According to GGA-PBEsol, Cu3PSb in P-6m2 (P = 10 GPa) has a lattice parameter a of 3.827 Å, a c of 6.625 Å, a ρ_calc of 6.786 g cm⁻³, an average distance from each atom to its closest neighbor of 2.211 Å, a smallest first-neighbour distance of phosphorus of 2.111 Å and a longest P bond length in the first coordination shell of 2.209 Å.
At the GGA-PBE level, Li2NbO6Ta in P4/m (P = 10 GPa) shows a lattice parameter a of 5.296 Å, a c of 3.887 Å, a ρ_calc of 5.845 g cm⁻³, an average distance from each atom to its closest neighbor of 2.027 Å, a smallest first-neighbour distance of tantalum of 1.943 Å and a longest Ta bond length in the first coordination shell of 1.971 Å.
At the MACE-MPA-0+D3(BJ) (machine-learned potential) level, LaLuO6Sc2 in R3 (using the LaSc2BiO6 cell parameters) (remark: without LO-TO splitting) shows a highest optical phonon frequency at Γ of 585 cm⁻¹.
According to LDA, Te2TlY in I4/mcm has a volume of 30.4 Å³/atom.
According to r²SCAN, PIN in Amm2 (remark: doubtful: it includes the strain energy of another functional's geometry) has a ΔEf of -2.00 eV/atom.
According to LAK, TaMo in R-3m has a mean density of states in a window of roughly ±0.2 eV centred on EF of 0.834 states/eV per atom and a ⟨vF⟩ of 6.188 10⁵ m/s.
At the GGA-PBEsol level, ordered GeS0.2Se0.8 in R-3m shows a lattice parameter a of 3.902 Å, a c of 47.76 Å, a ρ_calc of 5.624 g cm⁻³ and an average distance from each atom to its closest neighbor of 2.751 Å.
At the GGA-PBEsol level, AlGa2O6Sc in Cm (remark: doubtful) shows an orientationally averaged effective hole mass (harmonic average) of 4.325 m_0.
At the PET-MAD-S 1.6 (machine-learned potential) level, InN7Sc6 in Immm (-4.5% uniaxial deformation along [010]) shows a strain energy per atom of 30.15 meV per atom and a σ (uniaxial, tension positive) of -19.91 GPa.
At the PW91 level, H3MgSn in Cmcm (using the MgTiH3 cell parameters) shows a mean density of states in a window of roughly ±0.2 eV centred on EF of 0.216 states/eV per atom.
As measured, ErNiSb (F-43m) has a volume of 20.55 Å³/atom (diffraction). According to PET-OMat-S (machine-learned potential), half-Heusler ErNiSb has a volume of 20.9 Å³/atom.
Experiment gives unstrained CuI (P63mc) a volume of 28.51 Å³/atom (diffraction). At the GGA-PBE level, wurtzite copper monoiodide (+2% uniaxial deformation along [0001]) shows a volume of 28.4 Å³/atom.
At the GGA-PBE level, a 2D form of AlAuSe2 (isotropic in-plane strain of +0.75%) shows an average distance from each atom to its closest neighbor of 2.451 Å, a thickness d from the bottommost to the topmost atom of 3.235 Å, a smallest first-neighbour distance of gold of 2.570 Å and a longest Au bond length in the first coordination shell of 2.668 Å.
According to GGA-PBEsol, a 2D form of diantimony triselenide (uniaxial strain εxx = +2%, x ∥ shortest lattice vector) has a conduction band minimum below the vacuum level of 4.63 eV.
At the r2SCAN+D3(BJ) level, BeCPbTe in I212121 shows a calculated bandgap of 0.00 eV.
According to HSE, a sheet of HfSe2 (on the lattice of HfS2) has a valence band maximum below the vacuum level of 5.71 eV.